Simulation summary

compound; space group; functional; result; experiment
orthorhombic tin monoselenide; Pnma; r2SCAN0; bulk modulus 24 GPa; bulk modulus 31.1 GPa (alpha-SnSe, GeS type, orthorhombic Pnma, synchrotron powder XRD in DAC)
brucite (magnesium dihydroxide); -; MS2; volume 8.0 Å³/atom; volume 8.20 Å³/atom (diffraction)
AlB2-type manganese diboride; -; revPBE; "longitudinal speed of sound 8.95 km/s; transverse speed of sound 5.45 km/s; Debye temperature 892 K"; Debye temperature 632 K (calorimetric, low-temperature specific heat)
TlSe-type thallium indium ditelluride; -; r2SCAN+rVV10; "longitudinal speed of sound 2.57 km/s; transverse speed of sound 1.47 km/s; Debye temperature 151 K"; Debye temperature 148 K (TlSe type)